GGA-PBEsol run on Hg2S2Te3Zn3 (space group R3m), +1% (10-10) biaxial strain finished: lowest ω_opt(Γ) (< 0 if imaginary) = 19.48 cm-1
GFN1-xTB (tight binding) run on 3R-S2W (space group R3m), at a pressure of 0.5 GPa (remark: doubtful: it relaxed to a cell whose proportions differ from the given one's by over 8%) finished: volume = 17 A^3/atom [lab value: S2W (R3m) at ambient pressure: volume 17.74 Å³/atom (diffraction)]
HSE06 hybrid DFT run on Al6WO12 (space group R-3) (remark: doubtful: it includes the strain energy of another functional's geometry) finished: formation energy from the elements = -2.8 eV per atom
PET-OMat-S (machine-learned potential) run on Cr7Ir (space group I4/mmm) (remark: without LO-TO splitting) finished: ω_max(Γ) = 311 cm-1
WC run on GeTe2 (space group Fdd2), +1.5% (001) biaxial strain finished: calculated E_g = 0.6 eV [lab value: GeTe2 (amorphous): optical gap 0.85 eV (film, as-deposited, 100 nm thick, Tauc plot)]
rMS-RPBEl run on Ge2LuNbO8 (space group I-4) (remark: doubtful) finished: hole effective mass (harmonic mean over directions) = 1.576 m_e
HSE06 hybrid DFT run on MgPt2In (space group I4/mmm) finished: elastic Debye temperature θ_D = 289.1 K
r2SCAN meta-GGA run on SSe2Sr3 (space group Immm) (remark: doubtful) finished: electron effective mass m* = 0.40 m_e
HSE06 hybrid DFT run on CHfSiSn (space group P3m1), lattice fixed to that of GeSiCSn finished: electronic DOS in a window of about ±0.2 eV centered on the Fermi energy = 0.122 states/eV per atom
r2SCAN-L run on SrLiO2 (space group P4/mmm) finished: formation energy from the elements = -2.0 eV per atom
r2SCAN meta-GGA run on IrPtTi4 (space group P4/mmm) finished: electronic DOS in a window of about ±0.2 eV centered on the Fermi energy = 0.487 states/eV per atom, direction-averaged Drude plasma frequency = 4.372 eV, unscreened plasma energy in the basal plane = 4.775 eV, intraband plasma frequency ω_p (E ∥ c) = 3.425 eV, mean ρ_0 × λ over crystal directions = 12.82 10⁻¹⁶ Ω m², bulk resistivity × MFP, basal plane = 10.94 10⁻¹⁶ Ω m²
GGA-PBEsol run on BaMgO2 (space group P3121) finished: calculated E_g = 3.2 eV
HSE06 hybrid DFT run on MoN (space group P6_3/mmc), ε_[0001] = -0.5%, uniaxial finished: lowest ω_opt(Γ) (< 0 if imaginary) = 124.0 cm-1
Hartree-Fock run on Cu2HgSe2Te2Zr (space group Fmm2), +1% (100) biaxial strain finished: calculated minimum direct band gap = 7.014 eV
GGA-PBEsol run on CuIn4AlSe8 (space group P-42m) finished: bulk modulus B = 33 GPa
GGA-PBEsol run on AlCaOY2 (space group P4/mmm) finished: elastic stiffness c33 = 140.3 GPa, elastic stiffness c44 = 57.83 GPa, direction-averaged Drude plasma frequency = 3.089 eV, unscreened plasma energy in the basal plane = 3.308 eV, intraband plasma frequency ω_p (E ∥ c) = 2.596 eV, mean ρ_0 × λ over crystal directions = 22.99 10⁻¹⁶ Ω m²
PET-OMat-S (machine-learned potential) run on HgMn3SeTe3 (space group P3m1) (remark: not the ground state; without LO-TO splitting) finished: ω_max(Γ) = 212 cm-1
DFT-LDA run on InGaAlP3 (space group Cc) (remark: doubtful) finished: electron effective mass m* = 0.35 m_e
SevenNet-0+D3(BJ) (machine-learned potential) run on BiFTe (space group P3m1), ε_[11-20] = -0.8%, uniaxial (remark: doubtful: it relaxed to a cell whose proportions differ from the given one's by over 8%) finished: volume = 25 A^3/atom
r2SCAN meta-GGA run on CaP4Ru4Sr3 (space group I4mm) finished: calculated E_g = 0.0 eV
SOGGA run on IrPdSi (space group F-43m) finished: bulk modulus B = 241 GPa
r2SCAN meta-GGA run on Al8Ni3Pt (space group Pm-3m) (remark: doubtful) finished: highest Γ-point phonon frequency of the simulation cell = 369.9 cm-1
r2SCAN+SOC run on L12-ordered CoPt3, -3% (001) biaxial strain finished: electronic DOS in a window of about ±0.2 eV centered on the Fermi energy = 0.797 states/eV per atom, largest atomic spin magnetic moment = 2.225 Bohr magnetons, highest atom-resolved orbital moment m_L in absolute value = 0.051 Bohr magnetons [lab value: unstrained CoPt3 (Pm-3m): ordered moment 1.64 μB (for Co, polarized neutron diffraction)]
r2SCAN+rVV10 run on CdI2O2Pb2 (space group C2/m) (remark: doubtful) finished: electron effective mass m* = 0.44 m_e
r2SCAN meta-GGA run on AlN, -2.4% (11-20) biaxial strain finished: ε_⊥ (normal to the (11-20) plane) = 1.668 %
MS1 run on ordered HfTe0.5Se1.5 (space group Cm) (remark: doubtful: it includes the strain energy of another functional's geometry) finished: E_mix (ref. HfSe2 and HfTe2, both P-3m1) = 4.408 meV per atom
r2SCAN meta-GGA run on BiLa2O2PPd2 (space group P4mm) finished: a-axis lattice constant = 4.234 Å, c lattice constant = 8.833 Å, crystal density = 7.996 g/cm³, avg. NN distance r_NN = 2.431 Å, d_min(La–first shell) = 2.377 Å, maximum first-shell bond length around lanthanum = 2.439 Å
DSH run on Cl6GeRbSc (space group P312), -0.75% (10-10) biaxial strain finished: calculated minimum direct band gap = 6.319 eV
LDA (VWN) run on GaIrMo4Nb2 (space group Pm) finished: electronic DOS in a window of about ±0.2 eV centered on the Fermi energy = 1.103 states/eV per atom
GGA-PBEsol run on AgC2K (space group P4_2/mmc) finished: calculated minimum direct band gap = 2.484 eV
HSE06 hybrid DFT run on FeNiSb (space group P-62m) (remark: not the ground state) finished: formation energy from the elements = -0.1 eV per atom
AM05 run on MgMoO4 (space group C2/c) finished: hole effective mass (harmonic mean over directions) = 2.839 m_e